DFT results

Compound; Space group; System; experiment; Functional; Remark; Result
Sr6Ru2ZnO12; C2/m; +2.25% biaxial strain in the (001) plane, other dimensions held; -; PET-OMat-S (machine-learned potential); -; "total energy per atom referenced to zero strain 8.867 meV atom⁻¹; half-trace of the in-plane stress tensor (compression negative) 4.192 GPa"
TaTiO4; P-421m; -; -; MACE-MPA-0 (machine-learned potential); -; min. optical phonon freq. at Γ (imag. as negative) 86.33 cm-1
trigonal Hg4S2SeTe; P3m1; -; -; PBEsol; without LO-TO splitting; ω_max(Γ) 255 cm-1
hexagonal CoMnZr12Te4; P-62m; -; -; AM05; -; mean density of states in a window of roughly ±0.4 eV centred on EF 0.816 states/eV per atom
AgCrHfS4; P2/m; +1.6% uniaxial strain along [100]; -; PBEsol; -; volume 19.4 Å³/atom
orthorhombic NiCoSi2; Pmn21; -1.5% (100) biaxial strain; -; GFN1-xTB (tight binding); -; volume 12.7 Å³/atom
GaAl3P3As; R3m; -1.2% uniaxial strain along [0001]; -; LDA; -; volume 20.5 Å³/atom
IrAgCu; P3m1; -; -; PBEsol; -; volume 14.0 Å³/atom
hexagonal Pt2SrBaO6; P-6m2; pressurized to 2.5 GPa; -; PBEsol; -; volume 14.1 Å³/atom
trigonal ScGe2SbS5; P3m1; -2% (0001) biaxial strain; -; rev-vdW-DF2; -; "lattice parameter along the a axis 3.732 Å; length of lattice vector c 15.52 Å; mass density 4.189 g/cc; average nearest-neighbor distance 2.607 Å; shortest S nearest-neighbour distance 2.496 Å; maximum first-shell S–neighbour separation r_max 2.925 Å"
cubic Cu2O; Pn-3m; -3% strain applied along the [111] axis; unstrained Cu2O (Pn-3m): highest zone-centre phonon 79 meV, or 637 cm⁻¹ (Γ4- (Γ15-) mode); rigid-ion Morse (force field); without LO-TO splitting; ω_max(Γ) 718 cm-1
ScFe3Mn3Sn6; P6mm; +1.5% biaxial strain in the (0001) plane, other dimensions held; -; PBE; doubtful: the average over energy may be far from the value at the Fermi level itself, and can even change the other way; mean density of states in a window of roughly ±0.4 eV centred on EF 0.709 states/eV per atom
rhombohedral BiRbO2; R-3m; -; -; MACE-MPA-0 (machine-learned potential); -; volume 19.3 Å³/atom
wurtzite GaN; P63mc; +3% biaxial strain in the (0001) plane; unstrained GaN (P63mc): highest zone-centre phonon 692 cm⁻¹ (300 K, inelastic x-ray scattering); PBE; without LO-TO splitting; ω_max(Γ) 633 cm-1
cubic CdAuSb; F-43m; -; -; revPBE+D3(BJ); -; "mean density of states in a window of roughly ±0.2 eV centred on EF 0.302 states/eV per atom; average band velocity magnitude at EF 9.067 10⁵ m/s"
rhombohedral ZnMgO2; R-3m; +2.4% (0001) biaxial strain; -; PBEsol; -; lattice strain perpendicular to the (0001) planes -1.487 %
trigonal Al5Ga3N8; P3m1; P3m1 chemical order, 25% hetero-pairs; -; PBE; doubtful: it includes the strain energy of another functional's geometry; formation energy -1.17 eV atom⁻¹
orthorhombic In5P2As2Sb; Imm2; +1.5% (001) biaxial strain; -; LDA; -; "total energy per atom referenced to zero strain 2.993 meV atom⁻¹; half-trace of the in-plane stress tensor (compression negative) 1.144 GPa"
orthorhombic CsPbBr3; Pnma; +2% uniaxial strain along [100]; -; HSEsol; -; computed direct band gap 3.786 eV
monoclinic Cu2BaAs2; C2/m; -; -; PBE; -; "mass density 6.540 g/cc; average nearest-neighbor distance 2.655 Å; lattice parameter along the a axis 12.14 Å; unit-cell edge length b 4.280 Å; length of lattice vector c 4.328 Å; angle between the a and c axes of the conventional cell 110.7 degrees"
cubic Ga4Sb3P; P-43m; -; -; PBE; doubtful; mean density of states in a window of roughly ±0.2 eV centred on EF 0.021 states/eV per atom
hexagonal Gd2O3; -; -4.5% strain applied along the [1-100] axis; -; SevenNet-0 (machine-learned potential); -; "total energy per atom referenced to zero strain 9.510 meV atom⁻¹; σ_uniaxial (tensile > 0) -4.862 GPa"
tetragonal BaTiO3; P4mm; +3.6% shear strain between [110] and [001]; -; PBEsol; doubtful: the cells may differ in a second way, such as a distortion that only some of them made, so their differences needn't come from the stated change; "total energy per atom referenced to zero strain 4.179 meV atom⁻¹; shear stress τ 3.626 GPa"
rhombohedral ZnK4P2; R-3m; at the lattice parameters of K4CdP2; -; PBEsol; -; "average nearest-neighbor distance 2.872 Å; avg. NN distance at the Zn site (2 neighbors) 2.215 Å"